Calculated properties

Q: What does PBE give for L21 TmPd2In?
A: The volume is 19.2 Å³/atom.

Task: estimate the r2SCAN+U result for BaCoTeO6 in P6322.
Answer: volume 14.4 Å³/atom

Q: What does r2SCAN+U give for orthorhombic LaTiO3 in Pnma?
A: The volume is 12.6 Å³/atom.
When it is measured, the volume is 12.52 Å³/atom (diffraction).

Task: estimate the r2SCAN+U result for LiFeCl3 in No. 38.
Answer: volume 20.7 Å³/atom